Within MACE-MPA-0 (machine-learned potential), Th2AsO2I (P4mm) is found to have a single-crystal elastic constant C44 of 34.89 GPa, a ν<sub>H</sub> of 0.287, an aggregate compressional wave velocity V<sub>P</sub> of 4.252 km/s, a v<sub>t</sub> (polycrystal) of 2.322 km/s and a Debye temperature (elastic) of 279.1 K. AgVS<sub>3</sub> (R3c) was studied in DFT-PBEsol (remark: doubtful), where its single-crystal elastic constant C44 equals 14.16 GPa, its ν<sub>H</sub> equals 0.372, its aggregate compressional wave velocity V<sub>P</sub> equals 4.689 km/s, its v<sub>t</sub> (polycrystal) equals 2.118 km/s and its Debye temperature (elastic) equals 272.1 K. Within r²SCAN+D4, simple cubic Bi is found to have a single-crystal elastic constant C44 of 7.47 GPa and a ν<sub>H</sub> of 0.329. When Bi (R-3m) is measured, the Poisson's ratio is 0.33 (polycrystal, 295 K). CsCl-type RuHf was studied in DFT-PBE, where its single-crystal elastic constant C44 equals 79.81 GPa, its ν<sub>H</sub> equals 0.287, its aggregate compressional wave velocity V<sub>P</sub> equals 4.920 km/s, its v<sub>t</sub> (polycrystal) equals 2.688 km/s and its Debye temperature (elastic) equals 346.9 K. Within PET-OMat-S (machine-learned potential), ZrNbH<sub>4</sub> (R-3m) is found to have a single-crystal elastic constant C44 of 31.61 GPa. Within MACE-MPA-0 (machine-learned potential), CrMoN<sub>2</sub> (P-3m1) is found to have a single-crystal elastic constant C44 of 196.8 GPa. Within PET-OMat-S (machine-learned potential), In2Sc5N7 (I-4m2) is found to have a single-crystal elastic constant C44 of 63.40 GPa, a ν<sub>H</sub> of 0.344, an aggregate compressional wave velocity V<sub>P</sub> of 6.638 km/s, a v<sub>t</sub> (polycrystal) of 3.237 km/s and a Debye temperature (elastic) of 438.4 K. Within MACE-MPA-0 (machine-learned potential), ScGaAl2Se6 (R3) is found to have a single-crystal elastic constant C44 of 22.94 GPa, a ν<sub>H</sub> of 0.328, an aggregate compressional wave velocity V<sub>P</sub> of 4.516 km/s, a v<sub>t</sub> (polycrystal) of 2.285 km/s and a Debye temperature (elastic) of 272.0 K.